Computed values

Compound & Space group & Case & Method & Remark & Result & measured \\
\hline
RhCo & Pm-3m, No. 221 & - & DFT-PBE & - & mean carrier speed at the Fermi energy 3.025 10⁵ m/s; electron spin polarization in an energy window around E$_F$ -82.37 %; maximum site-projected spin moment 2.193 μ_B; relative energy vs. the P-3m1 polymorph 90.00 meV/atom & - \\
Ti$_2$SeS & Imm2, No. 44 & ε$_{biax}$ = -1.5% in the (100) plane & DFT-PBE & - & mean carrier speed at the Fermi energy 2.340 10⁵ m/s; energy relative to the unstrained structure 6.140 meV/atom; mean in-plane stress (negative in compression) -4.120 GPa & - \\
NiCu$_2$Zn & P4/mmm, No. 123 & uniaxial [001] strain of +3%, laterally clamped & DFT-PBEsol & doubtful & mean carrier speed at the Fermi energy 5.954 10⁵ m/s & - \\
PtCoO$_2$ & R-3m, No. 166 & under biaxial strain of -2.25% in the (0001) plane, other dimensions fixed & optB88-vdW & - & mean carrier speed at the Fermi energy 6.100 10⁵ m/s & - \\
CdSe & Fm-3m & - & PBE+D3 & - & mean carrier speed at the Fermi energy 4.186 10⁵ m/s; Hill shear modulus 33.56 GPa; VRH-averaged elastic modulus E 86.73 GPa; elastic modulus C$_{11}$ 125.8 GPa; elastic modulus C$_{12}$ 41.42 GPa; elastic modulus C$_{44}$ 28.79 GPa & CdSe (P63mc): shear modulus 15.3 GPa, Young's modulus 42.17 GPa (polycrystal, 295 K, from pulse-echo speeds of sound) \\
WTiC$_2$ & P-6m2, No. 187 & - & DFT-PBE & - & mean carrier speed at the Fermi energy 5.924 10⁵ m/s & - \\
MnTe & F-43m & at 3 GPa & DFT-PBE & - & mean carrier speed at the Fermi energy 2.169 10⁵ m/s; electron spin polarization in an energy window around E$_F$ -44.09 %; maximum site-projected spin moment 4.285 μ_B & MnTe (NiAs type, P63/mmc) at ambient pressure: ordered moment 5 μB (for Mn) \\
NaSn$_3$ & Pm-3m, No. 221 & uniaxial [001] strain of +2.4%, laterally clamped & DFT-PBE & doubtful & mean carrier speed at the Fermi energy 6.906 10⁵ m/s & - \\
CdIn & P-6m2, No. 187 & - & PW91 & doubtful & mean carrier speed at the Fermi energy 12.67 10⁵ m/s & - \\
Ta$_2$CuAl & Pmmm, No. 47 & - & DFT-PBE & doubtful & mean carrier speed at the Fermi energy 3.763 10⁵ m/s & - \\
V$_3$Ge & Pm-3m, No. 221 & same cell size and shape as Nb$_3$Ge & DFT (LDA) & doubtful & mean carrier speed at the Fermi energy 1.642 10⁵ m/s & - \\
AuSn$_3$ & Pm-3m, No. 221 & - & rSCAN & - & mean carrier speed at the Fermi energy 9.504 10⁵ m/s & - \\